Crystal, Symmetry, Functional, Result, lab value
Sn2(PO4)Cl, Ama2, DFT (r2SCAN), mean atomic volume 18 Å3/atom, volume 17.37 Å³/atom (diffraction)
Sr7Zr(BO3)6, "R-3, rhombohedral", DFT (r2SCAN), calculated band gap 4.7 eV, -